Calculated properties

With PBE0, we obtain for the complex formed by strontium at the lanthanum position and magnesium at the aluminum position in rhombohedral AlLaO₃ (remark: the host may rearrange around Mg_Al–Sr_La(+1); a level of Mg_Al–Sr_La may be missing) a transition level above valence band (+1/0) of 0.55 eV. With r2SCAN + spin-orbit coupling, we obtain for monoclinic BaCrO₆Se (C2, monoclinic) a magnetic anisotropy constant of 0.040 MJ/m³ and a magnetic anisotropy energy of 0.031 meV per magnetic atom. With r²SCAN, we obtain for 197Au Mössbauer spectroscopy of orthorhombic Al₂AuRh (Amm2, orthorhombic) a quadrupole splitting (Au) of 1.49 mm/s, a field gradient Vzz (Au) of 12.8 ×10²¹ V/m² and a field gradient's asymmetry (Au) of 0.78. Calculations on a SiGe(110) (F-43m)/MgGeP₂(110) (I-42d) heterostructure with HSE06 (remark: not checked against measurements) yield a conduction offset (film less substrate) of 0.13 eV. With HSE06 + spin-orbit coupling, we obtain for free holes in orthorhombic BO₄SrY (Pnma, orthorhombic) a highest power factor over relaxation time (900 K) of 18 ×10¹⁰ W/(m K² s). With r²SCAN, we obtain for a neutral vacancy on the palladium sublattice in pentlandite-type Co₈PdS₈ (Pd-rich) a unrelaxed formation energy of 1.52 eV. With r2SCAN+rVV10 with HSE06 band edges, we obtain for Pnma Bi2S3(100) on P21/m PbTi3O7(100) (remark: this method missed its lab check) a conduction offset (film less substrate) of -1.13 eV. Calculations on trigonal Br₉Cs₃Sb₂ (P-3m1, trigonal) with revTPSS yield a volume of 40 Å³/atom. Experiment gives it a volume of 37.80 Å³/atom (diffraction). Calculations on monoclinic MnRbS₂ (C2/c, monoclinic) with r2SCAN+rVV10 yield an energy above hull of 59 meV/atom, a cohesive energy of 3.75 eV/atom and a density of 3.21 g/cm³. With r2SCAN + spin-orbit coupling, we obtain for tetragonal Si₂VZr₂ (P4/mbm, tetragonal) a magnetic anisotropy constant of 0.099 MJ/m³ and a magnetic anisotropy energy of 0.053 meV per magnetic atom. With r²SCAN, we obtain for tetragonal Au₄Cd₂La (I4/mmm, tetragonal) a quadrupole coupling size (Au) of 135 MHz, a highest NQR line (Au) of 67.4 MHz and a field gradient Vzz (Cd) of -0.20 ×10²¹ V/m². Calculations on orthorhombic CoIr (Pmmn, orthorhombic) with r²SCAN yield a field gradient's asymmetry (Co) of 0.00, a field gradient Vzz (Ir) of -1.23 ×10²¹ V/m² and a field gradient's asymmetry (Ir) of 0.67.